DFT results

Within r2SCAN, a neutral Hf-on-Ti antisite in HfTi2MoN4 in P-3m1 (32-atom cell) is found to have a mean outward relaxation of the nearest neighbours around the defect of 0.053 Å and a largest displacement of a host atom of 0.141 Å. Within HSE06, Sc2TeSe(11-20) in P63/mmc, hexagonal (film thickness 3.9 Å) (remark: doubtful: it includes the strain energy of another functional's geometry) is found to have an E_surf of 0.6 J/m^2. When GaS (3-layer polytype, R-3m) is measured, the band gap is 2.55 eV (film, room-temperature photoluminescence). Within HSE06+D3(BJ), a Hg atom occupying a Ga lattice site (Hg_Ga) in GaS in R-3m, rhombohedral (1 of 14 replaced) is found to have a calculated width of the largest electronic gap close to E_F of 2.076 eV and a calculated electronic gap between occupied and empty levels of 0.000 eV. A slab model of the (001) surface of TaNb2 (approx. thickness 10 Å, Ni instead of the outermost Nb) was studied in r2SCAN, where its electron work function equals 4.6 eV.